Volume: theory against experiment

C6H12 (P21/c). Calculations give 7.405 Å³/atom with r²SCAN+D3(BJ), 7.37 Å³/atom with rVV10 and 7.596 Å³/atom with PET-OMat-S+D3(BJ) (machine-learned potential). In the lab it is 8.02 Å³/atom (110 K, diffraction).

CuC2N8·H2O (C2/c). Calculations give 10.38 Å³/atom with r2SCAN. Experiment gives 10.31 Å³/atom (153 K, diffraction).

rocksaline MgMoN2. Calculations give 9.8 Å³/atom with PBE, 9.353 Å³/atom with LDA and 9.859 Å³/atom with optPBE-vdW. Measurements give 9.68 Å³/atom (298 K, diffraction).

Hg2V2O7 (Pnma). Calculations give 12.79 Å³/atom with r2SCAN. Measurements give 12.73 Å³/atom (diffraction).

Sc3Rh5B2 (P4/mbm). Calculations give 14.02 Å³/atom with PBE, 13.67 Å³/atom with r²SCAN+rVV10 and 13.79 Å³/atom with r2SCAN. In the lab it is 13.68 Å³/atom (diffraction).

CaAuP (P63/mmc). Calculations give 20.8 Å³/atom with r2SCAN, 20.49 Å³/atom with r²SCAN+rVV10 and 20.87 Å³/atom with HSE06. In the lab it is 20.47 Å³/atom (diffraction).

(C2H10N2)(C4H2O4) (P-1). Calculations give 7.89 Å³/atom with r²SCAN+rVV10, 7.859 Å³/atom with r²SCAN+D3(BJ) and 8.073 Å³/atom with HSE06+D3. In the lab it is 8.17 Å³/atom (120 K, diffraction).

urea (CH4ON2) (P-421m). Calculations give 7.96 Å³/atom with LDA, 9.91 Å³/atom with PBE and 9.08 Å³/atom with r2SCAN. Measurements give 9.11 Å³/atom (293 K, diffraction), 9.37 Å³/atom (293 K, diffraction), 9.23 Å³/atom (81 K, diffraction) and 9.12 Å³/atom (100 K, diffraction).